Computed values

According to r2SCAN+rVV10, CuPdTe4 (copper palladium telluride) (P2/m, no. 10) has a volume per atom of 24.2 Å³/atom.

According to r²SCAN, TlAuO2 (thallium gold oxide) (R-3m, no. 166) has a volume per atom of 16.3 Å³/atom.

At the GGA-PBEsol level, ZrFeP (zirconium iron phosphide) (Pnma, no. 62) shows a volume per atom of 13.6 Å³/atom.

According to r²SCAN, Ba2AuZn3 (Cm) has a volume per atom of 25.9 Å³/atom.

According to r2SCAN+rVV10, Sn4GeTe4Se (R3m, no. 160) has a volume per atom of 30.0 Å³/atom.

At the r2SCAN+rVV10 level, TeSeO4 (Cc, no. 9) shows a volume per atom of 15.1 Å³/atom. Measurements on TeSeO4 (P1) find a volume of 15.14 Å³/atom (diffraction).

According to r2SCAN+U+rVV10, TiVO3 (titanium vanadium oxide) (R3c, no. 161) has a volume per atom of 10.3 Å³/atom.

According to r2SCAN+rVV10, intermetallic Ca16Mg7CrBi16 (P1, no. 1) has a volume per atom of 30.7 Å³/atom.

At the r²SCAN level, intermetallic Ir7Sn (Fm-3m, no. 225) shows a volume per atom of 14.8 Å³/atom.

According to r²SCAN, SrCa3Mg4Si8O24 (P2, no. 3) has a volume per atom of 11.1 Å³/atom.

According to r²SCAN, ReGa3 (P42/mnm) has a volume per atom of 18.4 Å³/atom.

According to GGA-PBEsol, Ti4MoTe4 (titanium molybdenum telluride) (I4/m, no. 87) has a volume per atom of 20.5 Å³/atom.

At the optB86b-vdW level, In3Se4 (indium selenide) (R-3m, no. 166) shows a volume per atom of 25.4 Å³/atom.

According to r²SCAN, Ca2TiPt7As3 (calcium titanium platinum arsenide) (I-4m2, no. 119) has a volume per atom of 18.1 Å³/atom.

At the r²SCAN level, PrRhIn (P-62m) shows a volume per atom of 22.8 Å³/atom.

According to r²SCAN, Sr2CaRh (Pnma) has a volume per atom of 34.5 Å³/atom.